Simulation summary

1. ordered SnS1.5Te0.5 (P3m1, no. 156): vdW-DF3-opt2 average volume per atom 25.0 A^3/atom
2. Co1 Ga1 Mn1 (I4mm, no. 107): GGA-PBEsol average volume per atom 12.1 A^3/atom
3. rock-salt tantalum(IV) carbide: rev-vdW-DF2 average volume per atom 11.0 A^3/atom [observed: volume 11.04 Å³/atom (diffraction)]
4. In3AuAl3Ge2 (P-62m), +2.4% biaxial strain in the (10-10) plane: GGA-PBEsol average volume per atom 20.3 A^3/atom
5. Ge1 Ni7 (P-6m2, no. 187): SevenNet-l3i5 (machine-learned potential) average volume per atom 11.1 A^3/atom
6. In1 Ni2 Pt1 Sc4 (R-3m, no. 166): r²SCAN+rVV10 average volume per atom 17.7 A^3/atom
7. Al1 C2 Pb1 Ti4 (P-6m2, no. 187): r²SCAN average volume per atom 14.7 A^3/atom
8. Al2 Co1 Cu3 Hf2 (P3m1, no. 156): r²SCAN+rVV10 average volume per atom 14.6 A^3/atom
9. Cu1 Ir3 Mn4 Rh4 Si4 (P-43m, no. 215): GGA-PBEsol average volume per atom 12.9 A^3/atom
10. Pd1 Ru6 Sn4 (P3m1, no. 156), pressure: 9 GPa: r²SCAN (remark: doubtful) average volume per atom 16.2 A^3/atom
11. Al2 Co1 Ti1 (P4/mmm, no. 123): mBEEF average volume per atom 13.5 A^3/atom
12. Ba3 S1 Si1 (Imma, no. 74): GGA-PBEsol average volume per atom 38.6 A^3/atom
13. C4 Hf5 N1 (Immm, no. 71): GAM average volume per atom 12.2 A^3/atom
14. In1 La1 Se3 (R3m, no. 160): vdW-DF average volume per atom 34.3 A^3/atom
15. Cr1 N4 Nb1 V2 (I-4m2, no. 119): r²SCAN average volume per atom 9.6 A^3/atom
16. In2 Se3 Sn1 (P21/m, no. 11): rev-vdW-DF2 average volume per atom 26.6 A^3/atom
17. Hg7S2Te5 (R3m), at 1.5 GPa: r²SCAN average volume per atom 31.8 A^3/atom
18. ZrRhAu (I4mm): MACE-MPA-0 (machine-learned potential) average volume per atom 18.2 A^3/atom
19. As4 Ga3 In3 P2 (P3m1, no. 156), (11-20) in-plane biaxial strain of +2.4%: GGA-PBEsol average volume per atom 25.3 A^3/atom
20. Hf1 I2 O1 (R3m, no. 160), pressure: 1 GPa: rev-vdW-DF2 average volume per atom 23.1 A^3/atom
21. AuAg2S2 (C2/m): r²SCAN average volume per atom 21.6 A^3/atom
22. Br5 Ga1 Na4 (C2/m, no. 12): LDA average volume per atom 25.2 A^3/atom
23. ordered Zr0.5Ti1.5B (P-1, no. 2): r²SCAN+D3(BJ)-ATM average volume per atom 13.8 A^3/atom
24. CaRu2S5O (Cm), -1% uniaxial strain along [100]: r²SCAN average volume per atom 16.6 A^3/atom